First-principles data

| formula | space group | system | theory | remark | result | experimental value |
|---|---|---|---|---|---|---|
| corundum-type Ga₂O₃(0001) surface | - | t_film = 6.7 Å | HSE06@PBE | - | IP 8.20 eV | - |
| RuFe₂(001) surface | Fmmm | t_film = 12.4 Å | PBE | - | density of states within about 0.2 eV of the Fermi energy 1.217 states/eV per atom; spin polarization P close to the Fermi level 5.07 %; largest single-site spin moment (m_max) 2.802 μB | - |
| CaGa₃Si(100) surface | I4mm | t_film = 6.8 Å | PBE | - | density of states within about 0.2 eV of the Fermi energy 0.345 states/eV per atom | - |
| WSiC₂(112̄0) surface | P3m1 | t_film = 6.2 Å | PBE | doubtful: it includes the strain energy of another functional's geometry | surface energy per unit area 2.10 J/m^2 | - |
| BaCaZr₂O₆ | I4̄2m | - | rigid-ion Morse (force field) | doubtful | ΔH_mix relative to BaZrO₃ (I4/mcm) and CaZrO₃ (I4/mcm) 21.75 meV atom⁻¹ | - |
| Rh₃Al | P6₃/mmc | - | r²SCAN | - | lattice parameter a 5.405 Å; lattice constant c 4.333 Å; density ρ 10.17 g/cm3; mean NN distance 2.666 Å; shortest interatomic distance 2.666 Å | Rh3Al (phase not stated): density 10.089 g/cm³ (X-ray) |
| TiVO₄(010) surface | Cmmm | t_film = 9.8 Å | AM05 | - | net magnetization 0.17 μB per atom | - |
| CdMn₂S₄ | Fd3̄m | - | PBE | not the ground state | net magnetization 1.14 μB per atom | - |
| beta-HGaO₂ | - | Ge_Ga center, 1 out of 8 | PBEsol | - | substitution energy 2.43 eV | - |
| MgHf2Zr | Pmm2 | - | PBE | - | density of states within about 0.4 eV of the Fermi energy 1.015 states/eV per atom | - |
| BaNCSCl(010) surface | P2₁/m | t_film = 4.6 Å | PBE | - | EA 2.31 eV | - |
| Ga₃P₂Sb(112̄0) surface | P3m1 | t_film = 6.0 Å | HSE06 | - | EA 4.71 eV | - |
| Si₂CN₄(100) surface | Aea2 | t_film = 11.0 Å | PET-OMat-S (machine-learned potential) | - | surface energy per unit area 1.21 J/m^2 | - |
| GeSb2Se2Te2 | R3m | sheet, 2 layers | r2SCAN+rVV10 | doubtful: the gap is so narrow that the bands may be crossed or inverted | theoretical band gap 0.14 eV | - |
| Hf₂S₃Se | Cm | - | PBEsol+D3(BJ) | - | ΔHf -1.61 eV per atom | - |
| Ta3Nb2C5 | C2/m | neutral Nb vacancy, 30-atom cell, from the pure elements | PET-OMAD-S (machine-learned potential) | - | formation energy 4.19 eV | - |
| SiGe₁₁ | P3m1 | Tl_Si center, 1 out of 4 | revPBE | doubtful: it includes the strain energy of another functional's geometry | substitution energy 1.18 eV | - |
| Fe | - | (111)-cut slab, thickness ~12 Å, Mo replacing the outermost Fe atoms | PBE | doubtful | density of states within about 0.2 eV of the Fermi energy 0.824 states/eV per atom; spin polarization P close to the Fermi level 16.44 %; largest single-site spin moment (m_max) 2.364 μB | - |
| Cu2Sb-type MnAlGe | P4/nmm | - | PBEsol | - | density of states within about 0.2 eV of the Fermi energy 0.538 states/eV per atom; spin polarization P close to the Fermi level -52.11 %; largest single-site spin moment (m_max) 1.726 μB | ordered moment 1.4 μB (powder, for Mn, neutron diffraction) |
| MgZnSnGeO₆ | R3 | - | rigid-ion Morse (force field) | - | G_VRH 77.64 GPa; Hill-averaged Young's modulus 201.8 GPa; C11 331.4 GPa; C12 132.2 GPa; C13 86.10 GPa; C33 261.2 GPa | - |
| cubic NaTaO3 | Pm-3m | - | SevenNet-0 (machine-learned potential) | - | volume per atom 12.6 Å³/atom | volume 12.15 Å³/atom (diffraction) |
| low cristobalite (SiO₂) | - | - | HSE06@PBE | - | theoretical largest gap near EF 7.428 eV; theoretical energy gap between occupied and unoccupied states 7.428 eV | SiO2 (amorphous): band gap 9.3 eV (photoconductivity) |
| CoNiSi4 | R-3m | Ru substituting for Co, 1 in 4 | PET-OMat-S (machine-learned potential) | - | substitution energy 0.72 eV | - |
| Be₁₂Pt | I4/mmm | - | PBE | - | density of states within about 0.4 eV of the Fermi energy 0.152 states/eV per atom | - |